Calculations on GeSi2O6 (C2) (+1% biaxial strain in the (001) plane) with rigid-ion Morse (force field) yield a volume of 14.0 Å³ per atom.
Calculations on Al2NP (R3m, #160) with PBE+D3(BJ) yield a formation energy of -0.71 eV per atom.
Calculations on CsCl-type LiAg (Pm-3m, #221) with PBE+SOC (remark: doubtful) yield a mean Fermi velocity of 8.796 10⁵ m/s.
With PET-OMat-S (machine-learned potential), we obtain for AgCuNiSn (Pmm2, #25) a formation energy of 0.02 eV per atom.
Calculations on austenite (Fe) with r²SCAN (remark: not the ground state; doubtful) yield an elastic constant C11 of 93.99 GPa, an elastic constant C12 of 189.4 GPa and an elastic constant C44 of 69.08 GPa. Measurements on it find a C11 of 154 GPa (fcc, 1428 K), a C12 of 122 GPa (fcc, 1428 K) and a C44 of 77 GPa (fcc, 1428 K).
Calculations on Ba2TiMoO6 (P4/mmm) (-3.6% uniaxial strain along [110]) with GGA-PBEsol yield a mean transverse strain of 1.010 %.
With GGA-PBEsol, we obtain for 10H-ZnS (P6_3mc, #186) (-1.5% uniaxial strain along [11-20], other dimensions held) an electron effective mass of 0.17 electron masses. As measured, unstrained ZnS (phase not stated) has an electron mass of 0.28 m_e (at Γ).
Calculations on GdIn3 (Pm-3m, #221) with GGA-PBEsol yield a bulk modulus of 61 GPa.
Calculations on IrCoGeSi (P2_1, #4) with GGA-PBE yield a volume of 13.3 Å³ per atom.
With rev-vdW-DF2, we obtain for Co2PBr (P-6m2) a formation energy of 0.12 eV per atom.
Calculations on IrCoCuAl (F-43m, #216) with r²SCAN (remark: doubtful: it includes the strain energy of another functional's geometry) yield a formation energy of -0.26 eV per atom.
Calculations on SiGe3 (P-4m2) with r2SCAN+rVV10 yield a shear modulus (Hill average) of 59.59 GPa, a Young's modulus (Hill average) of 143.3 GPa, an elastic constant C11 of 168.3 GPa, an elastic constant C12 of 22.57 GPa and an elastic constant C13 of 50.60 GPa.
With GGA-PBEsol, we obtain for Ag2CuSn (Pmn21) (-3.6% biaxial strain in the (001) plane, other dimensions held) a density of states within about 0.2 eV of the Fermi level of 0.240 states/eV per atom, an energy relative to the unstrained cell of 37.97 meV/atom and a mean in-plane stress, positive in tension of -10.77 GPa.
With GGA-PBEsol, we obtain for Zn2SSe (R3m, #160) (+2.4% uniaxial strain along [0001], other dimensions held) (remark: doubtful) a static dielectric constant of 10.1.
Calculations on V4WCN4 (P3m1, #156) with GGA-PBEsol yield a volume of 8.9 Å³ per atom.
With MACE-MPA-0 (machine-learned potential), we obtain for In2CO (Imma, #74) a volume of 13.9 Å³ per atom.
Calculations on MnFePdNi5 (P4/mmm, #123) (+1.6% biaxial strain in the (100) plane, other dimensions held) with GGA-PBEsol yield a mean distance to the nearest neighbour of 2.485 Å, a shortest distance from Mn to its first shell of neighbours of 2.552 Å and a longest distance from Mn to its first shell of neighbours of 2.635 Å.
Calculations on orthorhombic LaTiO3 (Pnma) (-0.75% biaxial strain in the (001) plane) with GGA-PBEsol yield an energy relative to the unstrained cell of 1.119 meV/atom and a mean in-plane stress, positive in tension of -1.880 GPa.
Calculations on FePtNi6 (Fm-3m, #225) (-2% biaxial strain in the (111) plane) with EAM (force field) yield an energy relative to the unstrained cell of 11.79 meV/atom and a mean in-plane stress, positive in tension of -8.949 GPa.
Calculations on cubic SrTiO3 (-1% biaxial strain in the (110) plane) with PET-OMat-S (machine-learned potential) yield a volume of 12.1 Å³ per atom. In experiments on unstrained SrTiO3 (Pm-3m), the volume is 11.91 Å³/atom (diffraction).
With PET-OMat-S (machine-learned potential), we obtain for HfTiV2Si4 (Pm, #6) a lowest optical phonon at the zone centre (negative if imaginary) of 142.7 cm⁻¹.
Calculations on PtTe2 (P-3m1, #164) (+3% uniaxial strain along [0001], other dimensions held) with LDA+SOC yield a density of states within about 0.2 eV of the Fermi level of 0.467 states/eV per atom and a mean Fermi velocity of 5.114 10⁵ m/s.
With SevenNet-l3i5 (machine-learned potential), we obtain for Nb4AlN3 (P6_3/mmc, #194) a formation energy of -0.78 eV per atom.
With GGA-PBEsol, we obtain for Ga3AsSb2 (I-4m2) a formation energy of -0.16 eV per atom.
With RPBE, we obtain for ZrHfSiN (R3m, #160) a theoretical band gap of 0.00 eV.
With GGA-PBE, we obtain for GeSc2Se2Te2 (Imm2, #44) (-2.4% uniaxial strain along [001]) a longest distance from Se to its first shell of neighbours of 2.905 Å and a mean transverse strain of 0.261 %.
Calculations on ScAlN2 (R-3m, #166) with r²SCAN yield a volume of 9.8 Å³ per atom.
With PW91, we obtain for Gd2AuBi4 (P-4m2, #115) a density of states within about 0.2 eV of the Fermi level of 0.479 states/eV per atom, a spin polarisation near the Fermi level of -8.97 % and a largest spin moment on one atom of 7.122 μB.
With AM05, we obtain for Hg2STe (P3m1, #156) (+2% biaxial strain in the (0001) plane) a theoretical band gap of 0.00 eV.
Calculations on Sr2CoMoO6 (Fm-3m) (at 4.5 GPa) with GGA-PBE (remark: doubtful) yield a spin polarisation near the Fermi level of -2.01 % and a largest spin moment on one atom of 1.297 μB.
Calculations on In4P3Sb (Cm, #8) with PET-OMat-S (machine-learned potential) yield a lowest optical phonon at the zone centre (negative if imaginary) of 38.99 cm⁻¹.
With GGA-PBE, we obtain for Ca2CrO4 (I4/mmm) (+3% biaxial strain in the (001) plane) a strain normal to the (001) plane of -2.239 %.